DFT results

Formula  Symmetry  Functional  Cell volume per atom [Å3/atom]  experimental value
SiC  P$\bar{6}$m2  DFT (r2SCAN)  9.0  SiC (R3m): volume 10.35 Å³/atom (diffraction)
β-MgPd3  Pm-3m  PET-OMAD-S (machine-learned potential)  14.9  -